Simulation summary

TiRh5Ga4 [P4/mmm] by HISS -> calculated VBM–CBM gap 0.00 eV
Rh$_2$AgZn$_3$(101) surface [P4/mmm, #123], thickness t = 11.5 Å by DFT-HSE06 -> calculated VBM–CBM gap 0.00 eV
MgRhIn$_2$ [Cmcm, #63] by DFT-HSE06 -> calculated VBM–CBM gap 0.00 eV
Fe2PdAl2B2 [Cmmm], (100) surface, 5.8 Å film by HISS -> calculated VBM–CBM gap 0.00 eV
Cs$_2$AgAuBr$_3$Cl$_3$ [Fmm2, #42] by DFT (LDA) -> calculated VBM–CBM gap 0.54 eV
YOs$_2$Si$_2$(100) surface [I4/mmm, #139], thickness t = 4.1 Å by DFT-r2SCAN -> calculated VBM–CBM gap 0.00 eV
Sr$_3$YZn$_4$(110) surface [P4/mmm, #123], thickness t = 13.2 Å by DFT-PBEsol -> calculated VBM–CBM gap 0.00 eV
Sc$_4$Sb$_3$AsO$_{12}$ [R3m, #160] by DFT-HSE06 -> calculated VBM–CBM gap 4.81 eV
Mo$_3$Si$_4$ [I4/mmm, #139] by DFT-r2SCAN -> calculated VBM–CBM gap 0.00 eV
HfSb$_2$ [I4/mcm, #140] by optPBE-vdW -> calculated VBM–CBM gap 0.00 eV
CaLaYAg(110) surface [P4mm, #99], thickness t = 10.2 Å by r2SCAN+D3(BJ)-ATM -> calculated VBM–CBM gap 0.00 eV
FeCoPt$_2$(010) surface [Cm, #8], thickness t = 8.0 Å by vdW-DF-cx -> calculated VBM–CBM gap 0.00 eV
Pb2CdSnSe4 [R3m], (11-20) surface, 8.4 Å film by HSE12 -> calculated VBM–CBM gap 1.83 eV
TiCo, (001) film, about 8 Å thick, with Ir for the outermost Co by vdW-DF-cx -> calculated VBM–CBM gap 0.00 eV
CaSnO3 [Pnma] by N12 -> calculated VBM–CBM gap 2.69 eV [lab value: optical gap 4.44 eV (at an unstated temperature)]
HfPtPd$_2$, film with its surfaces parallel to the (100) planes, film thickness ca. 10 Å, Miller indices {110} referred to the underlying tetragonal lattice by DFT (LDA) -> calculated VBM–CBM gap 0.00 eV